| Compound | Space group | observed | Theory | Second-order elastic constant C33 [GPa] | Second-order elastic constant C44 [GPa] | Second-order elastic constant C66 [GPa] |
|---|---|---|---|---|---|---|
| rhombohedral Bi2Te3 | - | C33 = 52 GPa (Brillouin scattering near the c axis), C44 = 27.38 GPa (single crystal, 300 K), C66 = 23.35 GPa (single crystal, 300 K, sound velocity) | HSEsol | 29.3 | 19.1 | 26.9 |
| jamesonite (Pb4FeSb6S14) | - | - | HSEsol | 57.0 | 22.5 | 12.2 |
| zinc-blende ZnTe | - | C44 = 31.2 GPa (cubic) | r2SCAN+D3 | 73.9 | 34.4 | 34.4 |
| bixbyite In2O3 | - | - | RPBE | 208 | 52.3 | 52.3 |
| AlB2-type ZrB2 | - | C33 = 436 GPa (hexagonal), C44 = 247.5 GPa (single crystal, 300 K), C66 = 255.4 GPa (single crystal, 300 K, rectangular parallelepiped resonance) | LDA | 470 | 275 | 271 |
| B2 TmCd | - | - | r2SCANh | 92.1 | 55.0 | 55.0 |
| skutterudite RhAs3 | - | - | SCAN | 254 | 81.1 | 81.1 |
| alpha-Ti3AlC2 | - | - | HSEsol | 344 | 143 | 167 |
| CsSCN | Pnma | - | SCAN | 29.8 | 2.4 | 3.2 |
| BaMnF4 | No. 36 | - | BLYP | 69.2 | 15.1 | 18.6 |
| cubic spinel ZnGa2O4 | - | - | vdW-DF2 | 207 | 102 | 102 |
| BiMn2O5 | No. 55 | - | PBE | 257 | 74.2 | 65.1 |
| alpha-LiAlSi2O6 | - | - | vdW-DF-cx | 271 | 95.0 | 81.9 |
| halite (NaCl) | - | C44 = 12.8 GPa (B1 rocksalt, 300 K, earlier experiment), C66 = 12.8 GPa (single crystal) | r2SCAN | 59.7 | 13.7 | 13.7 |
| CoS2 | No. 205 | - | rev-vdW-DF2 | 229 | 76.0 | 76.0 |
| Ni3Si | Pm-3m | - | PBE+D3 | 343 | 150 | 150 |
| CaZn2 | No. 74 | - | vdW-DF2 | 38.6 | 17.3 | 14.8 |
| alpha-Ca | - | C44 = 14 GPa (single crystal) | PBE+D3 | 22.9 | 12.6 | 12.6 |
| ε-FeSi | - | C44 = 125.2 GPa (single crystal, 300 K) | B3LYP | 253 | 120 | 120 |
| rock-salt SrTe | - | - | LAK | 81.8 | 16.7 | 16.7 |
| zinc-blende InAs | - | C44 = 39.59 GPa (single crystal, 293 K) | B3LYP | 74.9 | 37.4 | 37.4 |
| C54 TiSi2 | No. 70 | - | OFR2 | 415 | 75.3 | 119 |
| Li2B4O7 | No. 110 | C33 = 55.4 GPa (tetragonal), C44 = 57.4 GPa, C66 = 47.5 GPa (single crystal, 298 K) | r2SCAN | 48.4 | 57.7 | 58.4 |
| CoP | Pnma | - | rVV10 | 294 | 105 | 103 |
| TmZn | No. 221 | C44 = 52.2 GPa (300 K) | PBE0 | 107 | 60.2 | 60.2 |
| ceria (CeO2) | No. 225 | C44 = 60 GPa (Brillouin scattering) | MS2 | 363 | 56.7 | 56.7 |
| MgO | Fm-3m | C44 = 155 GPa (cubic, single crystal, 298 K) | BLYP | 251 | 144 | 144 |
| layered perovskite Sr2RuO4 | I4/mmm | C33 = 257.2 GPa (tetragonal layered perovskite, single crystal, 4 K, resonant ultrasound spectroscopy), C44 = 69.5 GPa (tetragonal layered perovskite, single crystal, 4 K, resonant ultrasound spectroscopy), C66 = 65.5 GPa (tetragonal layered perovskite, single crystal, 4 K, resonant ultrasound spectroscopy) | rev-vdW-DF2 | 251 | 63.9 | 60.6 |
| dhcp La | - | - | r2SCAN | 45.8 | 11.0 | 11.0 |
| Ta | No. 229 | C44 = 82 GPa (bcc) | OFR2 | 281 | 73.9 | 73.9 |
| rhombohedral Bi | No. 166 | C33 = 38.1 GPa (trigonal, single crystal, 293 K, ultrasonic), C44 = 11.2 GPa (trigonal, single crystal, 298 K, adiabatic), C66 = 19.41 GPa (290 K, ultrasonic pulse echo) | BLYP | 8.5 | 2.4 | 16.3 |
| beta-Mo2N | - | - | r2SCAN+D3 | 437 | 48.0 | 166 |